First-principles data

Task: estimate the DFT-r2SCAN result for In2At3 (space group I41/amd).
Answer: V/N 41.7 Å^3/atom

Task: estimate the DFT-r2SCAN result for chromium tungsten antimonide (CrW3Sb8) (space group P422, tetragonal) (remark: not the ground state).
Answer: ΔEf 0.30 eV atom⁻¹

Q: What does MS2 give for infinite-layer CaCuO2?
A: The calculated energy band gap is 0.00 eV.
Measurements on it find a band gap of 1.5 eV.

Task: estimate the DFT-HSE06 result for rock-salt cadmium selenide.
Answer: V/N 23.0 Å^3/atom
When CdSe (P63mc) is measured, the volume is 28.05 Å³/atom (diffraction).

Q: What does DFT-HSE06 give for stannite-type Cu2CdSiTe4 (+0.5% biaxial strain in the (001) plane)?
A: The lowest ω_opt(Γ) (< 0 if imaginary) is 45.12 cm-1.

Q: What does vdW-DF-C09 give for BaInGeH (space group P3m1, trigonal)?
A: The calculated energy band gap is 0.46 eV.

Task: estimate the DFT-PBEsol result for AuInTe2 (space group P-4m2).
Answer: isotropic shear modulus μ (Hill approximation) 15.05 GPa, aggregate Young's modulus Y (VRH) 41.07 GPa, elastic modulus C11 75.52 GPa, elastic modulus C12 32.20 GPa, elastic modulus C13 44.47 GPa and elastic modulus C33 60.76 GPa

Q: What does rVV10 give for 1T-tantalum diselenide (+2% uniaxial strain along [1-100]) (remark: without LO-TO splitting)?
A: The maximum zone-center phonon frequency (no LO-TO splitting) is 246 cm-1.

Task: estimate the OFR2 result for the Mg-Zr-Ti compound Mg2ZrTi (space group P4mm, tetragonal).
Answer: density of states within about 0.2 eV of the Fermi energy 0.635 states/eV per atom and mean Fermi speed 3.398 10⁵ m/s

Task: estimate the DFT-PBEsol result for CdHg2Zn2Se5 (space group R3m) (on the lattice of CdHg2Zn2S5) (remark: without LO-TO splitting).
Answer: maximum zone-center phonon frequency (no LO-TO splitting) 270 cm-1

Q: What does DFT-r2SCAN give for the Sc-Mo compound ScMo5 (space group C2/m, monoclinic) (+1.5% biaxial strain in the (001) plane)?
A: The lowest ω_opt(Γ) (< 0 if imaginary) is 137.3 cm-1.

Q: What does DFT-PBEsol give for the Zr-Ru-Ni-Al compound ZrRuNiAl (space group F-43m, cubic)?
A: The crystallographic density Dx is 7.907 g/cm³, the average nearest-neighbor distance ⟨dNN⟩ is 2.666 Å, the a is 6.158 Å and the mean distance between the zirconium site and the 8 closest atoms is 2.666 Å.

Task: estimate the DFT-PBEsol result for monocalcium aluminate (space group P21/m, monoclinic) (-2.4% uniaxial strain along [100]).
Answer: static k value 10.2

Task: estimate the DFT-HSE06 result for Pb3SnSTe3 (space group R3m, rhombohedral) (+1% uniaxial strain along [0001]).
Answer: lowest ω_opt(Γ) (< 0 if imaginary) 22.61 cm-1

Task: estimate the DFT-r2SCAN result for InBPAs (space group Pmm2) (remark: without LO-TO splitting).
Answer: maximum zone-center phonon frequency (no LO-TO splitting) 772 cm-1

Task: estimate the SevenNet-0 (machine-learned potential) result for CdLaSn (space group P63/mmc).
Answer: isotropic shear modulus μ (Hill approximation) 10.16 GPa, aggregate Young's modulus Y (VRH) 28.32 GPa, elastic modulus C11 75.77 GPa, elastic modulus C12 54.39 GPa, elastic modulus C13 39.32 GPa and elastic modulus C33 38.32 GPa

Q: What does rVV10 give for tantalum silver chloride (Ta2AgCl12) (space group P-1, triclinic)?
A: The density of states within about 0.4 eV of the Fermi energy is 0.259 states/eV per atom, the isotropic shear modulus μ (Hill approximation) is 9.51 GPa, the aggregate Young's modulus Y (VRH) is 24.46 GPa and the Poisson's ratio (Voigt–Reuss–Hill average) is 0.286.

Q: What does SG4 give for francium potassium fluoride (FrK2F3) (space group P-3m1, trigonal) (+2.4% uniaxial strain along [0001])?
A: The V/N is 22.5 Å^3/atom.

Task: estimate the DFT-HSE06 result for B2 ruthenium aluminide (+1.5% biaxial strain in the (110) plane).
Answer: calculated energy band gap 0.00 eV
Experimentally, unstrained RuAl (Pm-3m) has a band gap of 0 eV (metallic, no gap).

Q: What does TM give for lead strontium oxide (Pb3SrO4) (space group Pm-3m, cubic)?
A: The V/N is 17.5 Å^3/atom.

Task: estimate the PET-OMat-S (machine-learned potential) result for Zr3IrCuNiAl3 (space group P-6, hexagonal).
Answer: elastic modulus C44 89.31 GPa, Poisson's ratio (Voigt–Reuss–Hill average) 0.317, polycrystalline longitudinal elastic wave velocity vl 5.263 km s⁻¹, aggregate shear-wave velocity VS 2.724 km s⁻¹ and θD from elastic constants 354.4 K

Task: estimate the DFT-PBEsol result for barium lead sulfide (Ba2PbS3) (space group P-3m1, trigonal).
Answer: isotropic shear modulus μ (Hill approximation) 26.67 GPa, aggregate Young's modulus Y (VRH) 67.99 GPa, elastic modulus C11 83.53 GPa, elastic modulus C12 27.76 GPa and elastic modulus C13 39.27 GPa

Task: estimate the DFT-PBEsol result for the Ba-Ni-In compound Ba2Ni2In (space group R-3m, rhombohedral) (at 2 GPa).
Answer: a 4.356 Å, cell parameter along the c axis 26.64 Å, crystallographic density Dx 5.767 g/cm³, average nearest-neighbor distance ⟨dNN⟩ 2.687 Å, minimum distance from Ni to its nearest neighbors 2.550 Å and maximum first-shell Ni–neighbour separation r_max 2.894 Å

Q: What does DFT (LDA) give for Na2SrAsF (space group P4/mmm)?
A: The CBM effective mass is 0.12 m0.

Q: What does WC give for the Ca-Au-Zn-Sn compound CaAuZn2Sn (space group I4mm, tetragonal)?
A: The density of states within about 0.2 eV of the Fermi energy is 0.421 states/eV per atom.

Q: What does PET-OMat-S (machine-learned potential) give for BeGeN2 (space group I-42d, tetragonal)?
A: The isotropic shear modulus μ (Hill approximation) is 138.5 GPa, the aggregate Young's modulus Y (VRH) is 334.4 GPa, the elastic modulus C11 is 306.4 GPa, the elastic modulus C12 is 130.8 GPa, the elastic modulus C13 is 127.0 GPa and the elastic modulus C33 is 328.6 GPa.

Q: What does DFT-r2SCAN give for Sb2Te5 (space group Fdd2, orthorhombic) (remark: doubtful)?
A: The average high-frequency dielectric constant is 8.609 and the n∞ (orientational average) is 2.934.

Q: What does r2SCAN+D3(BJ) give for SnTeHBr (space group R3m)?
A: The crystallographic density Dx is 5.838 g/cm³, the average nearest-neighbor distance ⟨dNN⟩ is 2.602 Å, the a is 3.578 Å, the cell parameter along the c axis is 25.19 Å and the mean distance between the tin site and the 3 closest atoms is 2.077 Å.

Q: What does HISS give for SrAgSi3 (space group Fmm2)?
A: The density of states within about 0.4 eV of the Fermi energy is 0.182 states/eV per atom.

Task: estimate the DFT (LDA) result for rock-salt ZnO (space group Fm-3m) (+0.75% uniaxial strain along [001]).
Answer: E(ε) − E(0) 0.226 meV/atom and uniaxial stress (tension positive) 1.126 GPa

Task: estimate the GW (G0W0@HSE06) result for NaPt2S3 (space group R-3m).
Answer: calculated Eg^dir 2.320 eV

Q: What does DFT-HSE06 give for Mo2CuC (space group P63/mmc) (on the lattice of Nb2CuC)?
A: The density of states within about 0.2 eV of the Fermi energy is 0.430 states/eV per atom.